DFT results

Crystal  Space group  Case  lab value  Theory  Remark  Result
Mn2FeAl3  P4/mmm, #123  (110) surface plane, 4.0-Å-thick slab  -  PBEsol  -  surface energy 2.09 J/m²
Ni2InSn  Pmm2  neutral Sn vacancy (site 2 of 3), 24-atom cell, from the pure elements  -  optB86b-vdW  doubtful: it includes the strain energy of another functional's geometry  defect formation energy 2.71 eV
PdNi7Ge2Si6  Pm, #6  neutral V(Ni) defect (next to 2 Ni, 2 Pd and 6 Si), relative to the pure elements, supercell of 32 atoms  -  PBEsol  -  defect formation energy 2.24 eV
CuCdAlTe3  Cm, #8  (010) surface plane, 6.5-Å-thick slab  -  PBEsol  -  electron affinity 4.36 eV
Al3BAs3P  Cm, #8  -  -  r2SCAN  -  calculated band gap 1.20 eV
silver selenide  Pnma, #62  (010) surface plane, 7.2-Å-thick slab  -  HISS+SOC  doubtful: it includes the strain energy of another functional's geometry  surface energy 0.34 J/m²
copper germanium sulfide  Imm2, #44  (100) surface plane, 5.6-Å-thick slab  -  HSE06  -  ionization potential 5.67 eV
ScBiS3  P21/m, #11  P(S) defect (next to 3 Bi), on 1 of 24 sublattice sites  -  HSE06  -  calculated widest gap near the Fermi level 1.057 eV; calculated gap between filled and empty levels 1.057 eV; net spin moment of the cell 1 μB; largest spin moment on one atom 0.557 μB
SrCa3Rh2Ag2N2  Fmmm, #69  -  -  MACE-MPA-0 (machine-learned potential)  -  energy of formation -0.48 eV per atom
B20 nickel monosilicide  P213, #198  Cd(Ni) defect, on 1 of 16 sublattice sites  -  LDA  doubtful: it includes the strain energy of another functional's geometry  substitution energy 4.26 eV
Y4CSn2  I4/mmm, #139  Sb(Sn) defect, on 1 of 10 sublattice sites  -  r2SCAN+SOC  -  substitution energy -0.59 eV
La3Ga2Ge4  -  (001) film, about 8 Å thick, orientation given in the ordered crystal's axes, with indium in place of the outermost gallium  -  optB88-vdW  -  density of states within about 0.2 eV of the Fermi level 0.466 states/eV per atom
LiCrGe2O6  C2/c, #15  (001) surface plane, 10.2-Å-thick slab  -  HISS  -  electron affinity 4.00 eV
MgHgZn6SeSTe6  Cm, #8  -  -  HSE12  -  calculated band gap 1.82 eV
double perovskite Ba2YSbO6  Fm-3m, #225  -  a = 8.403 Å  r2SCAN  -  lattice constant a 8.434 Å
Sc3HfSn2C2  P3m1, #156  (11-20) surface plane, 8.3-Å-thick slab  -  r2SCAN  -  density of states within about 0.2 eV of the Fermi level 0.368 states/eV per atom
Ni7Ge  P-6m2, #187  -  -  HSE06  -  density of states within about 0.4 eV of the Fermi level 0.293 states/eV per atom; spin polarisation near the Fermi level -19.71 %; largest spin moment on one atom 0.923 μB
Hf3ZrSe6Te2  Cm, #8  sheet, layer count 1  -  rVV10  -  ionization potential 5.09 eV
Ti2WAl  Fm-3m, #225  (110) surface plane, 8.9-Å-thick slab  -  r2SCAN  -  mean distance to the nearest neighbour 2.670 Å; distance between the film's outermost nuclei 6.710 Å; shortest distance between two atoms 2.589 Å
Co5Pd2  C2/m, #12  (001) surface plane, 15.1-Å-thick slab  -  HSE06  doubtful: it includes the strain energy of another functional's geometry  surface energy 1.16 J/m²
C15 ScAl2  -  neutral V(Sc) defect, calculated in a cell of 24 atoms  -  r2SCAN  -  mean outward shift of the defect site's first shell of neighbours 0.015 Å; largest shift of a host atom 0.118 Å
CoPt2  I4/mmm, #139  (100) surface plane, 5.4-Å-thick slab  -  vdW-DF-cx  -  work function 5.10 eV
Nb4Mo2SiGe3  Amm2, #38  -  -  HSE06  -  calculated band gap 0.00 eV
Rb3LiAg2BiSb  Pm, #6  -  -  HSE06  -  lattice constant b 6.098 Å; lattice constant c 6.904 Å; density 4.587 g/cm³; mean distance to the nearest neighbour 3.111 Å; mean distance from Bi to its 2 nearest neighbours 2.774 Å; mean distance from Sb to its 2 nearest neighbours 2.720 Å